Computed values

Task: estimate the AM05 result for LaGa2 (P6/mmm) (-3.6% biaxial strain in the (11-20) plane).
Answer: cell volume per atom 21.9 Å³/atom
In experiments on unstrained LaGa2 (P6/mmm), the volume is 23.71 Å³/atom (diffraction).